Calculated properties

r2SCAN gives Cu3Zr5Te12 (P2/m) a r.m.s. velocity on the Fermi surface of 3.18 10⁵ m/s.

PBEsol predicts that Nd3TaO7 (C2221) has a formation energy of -3.3 eV atom⁻¹.

r2SCAN predicts that HgPbO3 (No. 161) has a mass density of 10.75 g/cc, a formation energy with respect to competing phases of 33 meV per atom, a cohesive energy per atom of 3.07 eV atom⁻¹ and a total density of states (TDOS) at EF of 0.05 per eV per atom.

r2SCAN gives MoV4O13 (No. 1) a static dielectric constant of 20.

r2SCAN+rVV10 gives Cd3O2Cl2 (P21/c) a mean atomic volume of 18 Å3/atom.

r2SCAN+rVV10 predicts that VNa3OS3 (No. 36) has a formation energy of -1.6 eV atom⁻¹.

r2SCAN gives In3Y5 (No. 140) a signed spin polarisation of the current (majority +, minority −) of 12 %, a min. plasma freq. over all directions of 1.40 eV, a max. eigenvalue of the ωp tensor of 2.99 eV, a ρ × λ of 39.4 10⁻¹⁶ Ω m², a ρλ along the best axis of 22.0 10⁻¹⁶ Ω m² and a (ρλ)_max (worst axis) of 65.2 10⁻¹⁶ Ω m².

PBEsol gives SnNb2Sb3 (No. 42) an intrinsic (phonon-limited) resistivity along the easy transport direction at 300 K of 40.35 μΩ-cm, an electrical resistivity anisotropy ratio (max/min) of 1.43, a ρph(77 K) from Ziman's resistivity formula of 7.02 μΩ-cm, a relative temperature coefficient of the electron-phonon resistivity, d(ln ρ)/dT, at 300 K of 0.36 % per K, a Drude relaxation time at 300 K of 9.9 fs and a Drude plasma frequency ωp from PBEsol of 3.30 eV.

HSE06 gives AcCa2HF6 (No. 44) a computed E_gap of 5.7 eV.

r2SCAN predicts that CdTlAsTe3 (No. 156) has a mass density of 6.54 g/cc and a cohesive energy per atom of 2.36 eV atom⁻¹.

r2SCAN predicts that K3NbOHF7 (No. 15) has a mean atomic volume of 16 Å3/atom. As measured, it has a volume of 16.28 Å³/atom (diffraction).

r2SCAN+rVV10 predicts that ZrInCl4F (No. 12) has a min. optical phonon freq. (Γ point) of 11 cm-1 and a maximum zone-center phonon frequency with LO-TO splitting of 498 cm-1.